Q: What does DFT (r2SCAN) give for monoclinic magnesium cadmium telluride (Mg₂CdTe₃) (Cc)?
A: The lattice dilation term of the bandgap temperature coefficient at 300 K is -0.15 meV/K, the zero-point lattice expansion (ZPLE) contribution to the band gap ZPR is -22 meV and the lattice-expansion term of the band-gap renormalisation at 300 K is -51 meV.

Q: What does DFT (r2SCAN) give for olivine Mg₂SiO₄?
A: The fixed-lattice el-ph contribution to dE_g/dT at 300 K is -0.66 meV/K, the constant-volume zero-point band-gap renormalisation is -634 meV and the fixed-lattice el-ph ΔEg(300 K) including ZPR is -722 meV.

Task: estimate the DFT (r2SCAN) result for marcasite-type RuTe₂ (Pnnm).
Answer: bandgap temperature coefficient dE_g/dT at 300 K -0.38 meV/K, zero-point renormalization of the band gap -55 meV, band gap renormalization at 300 K -134 meV, change in band gap from 0 to 300 K -79 meV and average high-frequency dielectric constant ε∞ 17.70

Task: estimate the DFT (r2SCAN) result for triclinic In₂ZnSe₃S (P1).
Answer: lattice dilation term of the bandgap temperature coefficient at 300 K -0.03 meV/K, zero-point lattice expansion (ZPLE) contribution to the band gap ZPR -2 meV and lattice-expansion term of the band-gap renormalisation at 300 K -8 meV

Q: What does DFT (r2SCAN) give for monoclinic ordered Sc₀.₁₂₅Al₀.₈₇₅N (Cm)?
A: The lattice dilation term of the bandgap temperature coefficient at 300 K is -0.08 meV/K, the zero-point lattice expansion (ZPLE) contribution to the band gap ZPR is -65 meV and the lattice-expansion term of the band-gap renormalisation at 300 K is -74 meV.

Q: What does DFT (r2SCAN) give for MgCdSn2As4 (I-4)?
A: The fixed-lattice el-ph contribution to dE_g/dT at 300 K is -0.24 meV/K, the constant-volume zero-point band-gap renormalisation is -28 meV and the fixed-lattice el-ph ΔEg(300 K) including ZPR is -85 meV.

Q: What does DFT (r2SCAN) give for rhombohedral WS₂?
A: The fixed-lattice el-ph contribution to dE_g/dT at 300 K is -0.19 meV/K, the constant-volume zero-point band-gap renormalisation is -36 meV and the fixed-lattice el-ph ΔEg(300 K) including ZPR is -71 meV.

Q: What does DFT (r2SCAN) give for trechmannite (AgAsS₂)?
A: The fixed-lattice el-ph contribution to dE_g/dT at 300 K is -0.75 meV/K, the constant-volume zero-point band-gap renormalisation is -165 meV and the fixed-lattice el-ph ΔEg(300 K) including ZPR is -323 meV.

Task: estimate the DFT (r2SCAN) result for pseudobrookite-type TiAl₂O₅.
Answer: lattice dilation term of the bandgap temperature coefficient at 300 K 0.04 meV/K, zero-point lattice expansion (ZPLE) contribution to the band gap ZPR -1 meV and lattice-expansion term of the band-gap renormalisation at 300 K 8 meV

Q: What does DFT (r2SCAN) give for AgCu3In4Te8 (P1)?
A: The fixed-lattice el-ph contribution to dE_g/dT at 300 K is -0.10 meV/K, the constant-volume zero-point band-gap renormalisation is -15 meV and the fixed-lattice el-ph ΔEg(300 K) including ZPR is -40 meV.

Task: estimate the DFT (r2SCAN) result for beta-Si₃N₄.
Answer: bandgap temperature coefficient dE_g/dT at 300 K -0.31 meV/K, zero-point renormalization of the band gap -431 meV, band gap renormalization at 300 K -471 meV, change in band gap from 0 to 300 K -40 meV and average high-frequency dielectric constant ε∞ 4.00
As measured, it has an electronic permittivity of 4.

Q: What does DFT (r2SCAN) give for shandite SnInCo₃S₂?
A: The bandgap temperature coefficient dE_g/dT at 300 K is -0.12 meV/K, the zero-point renormalization of the band gap is -25 meV, the band gap renormalization at 300 K is -50 meV, the change in band gap from 0 to 300 K is -25 meV and the average high-frequency dielectric constant ε∞ is 30.40.

Task: estimate the DFT (r2SCAN) result for orthorhombic strontium zinc oxide (SrZn₂O₃) (Immm).
Answer: fixed-lattice el-ph contribution to dE_g/dT at 300 K -0.43 meV/K, constant-volume zero-point band-gap renormalisation -331 meV and fixed-lattice el-ph ΔEg(300 K) including ZPR -392 meV

Q: What does DFT (r2SCAN) give for orthorhombic SnAg₂GeS₄ (Pmn2₁)?
A: The bandgap temperature coefficient dE_g/dT at 300 K is -0.94 meV/K, the zero-point renormalization of the band gap is -135 meV, the band gap renormalization at 300 K is -350 meV, the change in band gap from 0 to 300 K is -215 meV and the average high-frequency dielectric constant ε∞ is 7.90.

Task: estimate the DFT (r2SCAN) result for orthorhombic BeSiN₂ (Pna2₁).
Answer: lattice dilation term of the bandgap temperature coefficient at 300 K 0.01 meV/K, zero-point lattice expansion (ZPLE) contribution to the band gap ZPR 9 meV and lattice-expansion term of the band-gap renormalisation at 300 K 10 meV

Task: estimate the DFT (r2SCAN) result for chalcopyrite MgSnAs2 (I-42d).
Answer: fixed-lattice el-ph contribution to dE_g/dT at 300 K -0.37 meV/K, constant-volume zero-point band-gap renormalisation -42 meV and fixed-lattice el-ph ΔEg(300 K) including ZPR -127 meV